Al$_4$CN$_2$O (I$\bar{4}$2m), external pressure of 6 GPa by HSE06 → calculated E$_g$^dir 3.631 eV
zinc-blende beryllium sulfide, -1.5% (111) biaxial strain by HSE06 → calculated E$_g$^dir 6.606 eV
RbCaIrH$_6$ (rubidium calcium iridium hydride) (F$\bar{4}$3m) by HSE06 → calculated E$_g$^dir 4.459 eV, modulus of rigidity (Hill average) 9.03 GPa, polycrystalline Young's modulus (Hill) 25.07 GPa, C11 67.15 GPa, C12 22.62 GPa, C44 4.41 GPa
MgCdSe$_2$ (magnesium cadmium selenide) (P$\bar{4}$m2) by AM05 → calculated E$_g$^dir 1.487 eV
PbZnSeTe (P3m1) by BLYP → calculated E$_g$^dir 0.471 eV
SbSAt (P2$_1$/m) by HSE03 → calculated E$_g$^dir 1.831 eV, directionally averaged hole effective mass (harmonic mean) 1.389 m₀
MoO3 (P6322) by HSE06 → calculated E$_g$^dir 1.672 eV; vs measured: MoO3 (orthorhombic alpha-MoO3, Pnma): smallest direct gap 3.2 eV (nanostructure, diffuse reflectance spectroscopy)
ZnHgS2 (P3m1) by PBE0 → calculated E$_g$^dir 1.903 eV